formula, space group, case, experiment, theory, remark, result
vacancy-ordered double perovskite Rb2SnCl6, "Fm-3m, cubic", -, "refractive index 1.665 (powder, at 589 nm, grain immersion in white light)", PBE, -, average high-frequency dielectric constant 2.722; long-wavelength index of refraction (isotropic average) 1.650; n_e − n_o 0.000
Sr4GeBr4, "P-43m, cubic", -, -, PET-OMat-S (machine-learned potential), -, cell volume per atom 41.9 Å^3/atom
Ga2AlBAs4, "Pm, monoclinic", "+1.5% uniaxial strain along [100], other dimensions held", -, GFN1-xTB (tight binding), -, strain energy per atom 1.664 meV/atom; tension-positive uniaxial stress 1.700 GPa
tin cadmium zinc oxide Sn2CdZnO4, "P4/mmm, tetragonal", -, -, PBE+D3(BJ), -, cell volume per atom 14.1 Å^3/atom
SnGe2Sb2S6, "R3m, rhombohedral", -, -, r²SCAN+rVV10, doubtful: the reference from which the result counts may be unsound, formation enthalpy -0.27 eV per atom
chromium selenide CrSe2, -, "2D sheet, +1% uniaxial strain in its plane, at right angles to a shortest lattice vector", -, LDA (VWN), -, calculated energy band gap 0.00 eV
zirconium cobalt boride ZrCo3B2, "P6/mmm, hexagonal", -, "a = 4.863, c = 3.043 Å (diffraction)", PBE, -, ρ_calc 7.757 g/cm^3; nearest-neighbor distance averaged over all atoms 2.191 Å; length of lattice vector a 4.845 Å; lattice constant c 3.050 Å; Zr-site bond length averaged over the 20 nearest neighbours 2.862 Å
zinc carbide Zn2C, "Fm-3m, cubic", -, -, AM05, without LO-TO splitting, highest Γ-point phonon frequency 267 cm-1
rock-salt CdO, -, -, "formation enthalpy -1.34 eV/atom (monteponite, 298 K)", SevenNet-l3i5 (machine-learned potential), -, formation enthalpy -1.02 eV per atom
VTaO4, Cmmm, -, -, LDA, -, N(E) within ~0.2 eV of E_F 0.609 states/eV per atom; spin polarization around the Fermi energy 89.75 %; maximum atom-resolved spin moment 1.560 Bohr magnetons
Li2TaNbO6, R-3, -, -, r²SCAN+rVV10, -, "calculated direct gap E_g,dir 3.451 eV"
W2Mo2S3Te5, "Pm, monoclinic", -1.5% uniaxial strain along [100], -, optB88-vdW, -, "calculated direct gap E_g,dir 0.801 eV"
Zn3SSe2, Cmc21, -3% biaxial strain in the (100) plane, -, Stillinger-Weber (force field), -, cell volume per atom 21.2 Å^3/atom
Sc2AsPO8, "I-4m2, tetragonal", "+3% uniaxial strain along [100], other dimensions held", -, PBE, doubtful, electron effective mass 0.90 m₀
clinoenstatite (MgSiO3), P21/c, +0.8% biaxial strain in the (010) plane, unstrained MgSiO3 (P21/c): volume 10.45 Å³/atom (diffraction), PBEsol, -, cell volume per atom 10.5 Å^3/atom
sodium lead oxide Na5Pb2O6, "P-31m, trigonal", -, -, LDA, -, formation enthalpy -1.37 eV per atom
tantalum tungsten molybdenum arsenide TaWMo3As5, "P3m1, trigonal", -, -, PET-OMAD-S (machine-learned potential), -, minimum optical phonon frequency ω_min at the Γ point (imaginary modes negative) 70.30 cm-1
SnS, -, "sheet, on the lattice of SnSe", -, PBE, -, IP 5.03 eV
cubic diamond (C), -, +1% biaxial strain in the (001) plane, "unstrained C (diamond, Fd-3m): highest zone-centre phonon 1331 cm⁻¹ (Raman)", CHGNet 0.3.0 (machine-learned potential), without LO-TO splitting, highest Γ-point phonon frequency 1009 cm-1
NbTaMo2 intermetallic, "Fm-3m, cubic", on the lattice of NbWMo2, -, PBEsol, -, calculated energy band gap 0.00 eV
GaAlSb2, P3m1, -, -, LDA, -, calculated energy band gap 0.22 eV
defect chalcopyrite CdIn2Te4, "I-4, tetragonal", +0.8% uniaxial strain along [001], unstrained CdIn2Te4 (I-4): volume 34.10 Å³/atom (diffraction), LDA, -, cell volume per atom 32.9 Å^3/atom
yttrium scandium aluminum nitride YScAlN3, "Imm2, orthorhombic", -, -, HSE06, -, "calculated direct gap E_g,dir 2.290 eV"
YInO2Se, "P2/m, monoclinic", at 10 GPa, -, PBE, -, cell volume per atom 17.3 Å^3/atom